Calculated properties

PW91 gives GaAlN2 (Pmn21) a calculated energy gap of 3.04 eV. GGA-PBEsol gives a sheet of BiInSe2Te a calculated energy gap of 0.86 eV. GGA-PBEsol gives Pb8S2Se3Te3 (Pmm2) a calculated energy gap of 0.53 eV. As measured, Al0.25Ga0.75N (alloy, amorphous) has an optical gap of 4.1 eV (film, from transmission cutoff near 300 nm, UV-visible transmission). GGA-PBEsol predicts that Ga3AlN4 (Cm) (-1.2% [001] uniaxial strain) has a calculated energy gap of 2.39 eV. LDA gives TaNbN2 (P-6m2) (+2% biaxial strain in (0001), no Poisson relaxation) a calculated energy gap of 0.00 eV. mBJ gives LuYO3 (P3m1) a calculated energy gap of 6.02 eV. r²SCAN gives a sheet of InSbTe3 a calculated energy gap of 0.44 eV. In experiments on Mg0.2Zn0.8O (wurtzite, P63mc), the band gap is 3.58 eV (film, 300 K, UV-Vis transmittance and reflectance). r²SCAN gives MgZn4O5 (R3m) (P = 5 GPa) a calculated energy gap of 1.49 eV.